Simulation summary

compound	symmetry	system	theory	remark	mean atomic volume [Å3/atom]	experimental value
AsBiSe₃	R3m	at 1 GPa	BLYP+D3(BJ)	-	25.1	-
Hg2BeSSe2	P3m1	-	r2SCAN+SOC	-	23.8	-
Al₃Ti₄	P6/mmm	-	HISS	-	15.9	-
magnetite (Fe3O4)	Fd-3m	-1.5% uniaxial strain along [001]	SevenNet-0 (machine-learned potential)	-	11.2	unstrained Fe3O4 (Fd-3m): volume = 10.53 Å³/atom (10 K, diffraction)
GeINaO₆	P312	-1% biaxial strain in the (0001) plane	sX-LDA	-	11.4	-
Al₂As₂GaSb	P1	-	LDA	-	24.1	-
AsB₄N₂P	P3m1	-	HSE06	-	9.1	-
LiAlSe2	R-3m	-	PET-OMat-S (machine-learned potential)	-	19.1	-
CdZn4Se4Te	Imm2	-	PBEsol+D3(BJ)	-	23.7	-
CrNb₃	P4/mmm	-	SevenNet-l3i5 (machine-learned potential)	-	16.9	-
SiSeS	P2/m	-	rVV10	-	20.5	-
AsCaCdSbSr	Cmc2₁	-	SOGGA	-	28.2	-
ordered In₀.₈Ga₀.₂P₀.₈Sb₀.₂	Imm2	at 3 GPa	r²SCAN	-	25.2	-
VNbWC3	I4mm	+0.5% uniaxial strain along [100]	PBEsol	-	10.1	-
CTaTi	I4₁md	-	HSE06	-	13.3	-
AgPbSc	F4̄3m	-	TM	-	23.4	-
ordered Ba₀.₅Ca₀.₅	Pm3̄m	-	LDA	-	46.2	-
Ag₂FePd₃	P4/mmm	-	GAM	-	16.5	-
AuCuHfZr	Cmm2	-	r2SCAN+rVV10	-	18.1	-
Ba₂H₂Se	Fmmm	-	r²SCAN	-	24.3	-
HfS₆V₃	R3̄	-	HSE06	-	19.5	-
Sc₂Se₄Sn	C2/m	-	r²SCAN	-	26.6	-
Pd₂Zn₃	P3̄m1	-	r2SCAN+D3(BJ)	-	15.5	-
AlAs₂Ga₂Sb₅	R3m	-	MACE-MPA-0 (machine-learned potential)	-	30.3	-
LaPPd	I4₁md	-	PET-OMat-S (machine-learned potential)	-	21.4	-
AlGeP	R3m	-	r²SCAN	-	21.3	-
CaV2O6	C2/m	-	r²SCAN	doubtful: two programs disagree under PBEsol	14.2	-
ordered SrRhGe₀.₅Si₀.₅	P4mm	-	r²SCAN	-	25.0	-
HgMgO₃Zn	P2/m	-1% uniaxial strain along [001]	PBEsol	-	11.8	-
AgZr₃	Pm3̄n	-	r²SCAN	-	21.4	AgZr3 (P4/mmm): volume = 20.78 Å³/atom (diffraction)
CuNi₃Pt₂	C2/m	-	EAM (force field)	-	11.9	-
NbVW₂	Fm3̄m	-	r²SCAN	-	15.7	-